## Ba2TiTaO6 (Fm-3m, #225), P = 3 GPa
PBEsol results
volume per atom: 13 A^3/atom

## LiBiO2 (P4/nmm, #129)
HSE06+D3 results
volume per atom: 14 A^3/atom
experiment: LiBiO2 (Ibam): volume 14.51 Å³/atom (diffraction)

## fcc argon, P = 8 GPa
rVV10 results
volume per atom: 23 A^3/atom

## NiAs-type niobium(II) sulfide (P63/mmc, #194), uniaxial strain ∥ [1-100]: -1.5%
HSE12 results
volume per atom: 15 A^3/atom
experiment: unstrained NbS (P63/mmc): volume 15.42 Å³/atom (diffraction)

## Pd2PtHg2O8 (C2/m, #12)
r²SCAN results
volume per atom: 13 A^3/atom

## Sr2CN2H2 (P-3m1, #164)
r²SCAN results
volume per atom: 17 A^3/atom

## SnSiO4 (Pmmm, #47)
PBEsol results
volume per atom: 10 A^3/atom

## Ti2Co2SiGe (Pm, #6), Pm ordering, 42% unlike pairs
r²SCAN results
volume per atom: 13 A^3/atom

## ZrMoCN (R3m), at 6 GPa
PET-MAD-S 1.6 (machine-learned potential) results
volume per atom: 11 A^3/atom

## Na2TaNbO6 (Imm2, #44)
r²SCAN results
volume per atom: 12 A^3/atom

## tetragonal SrSnO3 (I4/mcm)
r²SCAN results
volume per atom: 13 A^3/atom
experiment: SrSnO3 (Pnma): volume 13.07 Å³/atom (diffraction)

## CsHP2MoO9 (P21/c, #14)
PET-OMat-S (machine-learned potential) results
volume per atom: 17 A^3/atom
experiment: volume 15.16 Å³/atom (diffraction)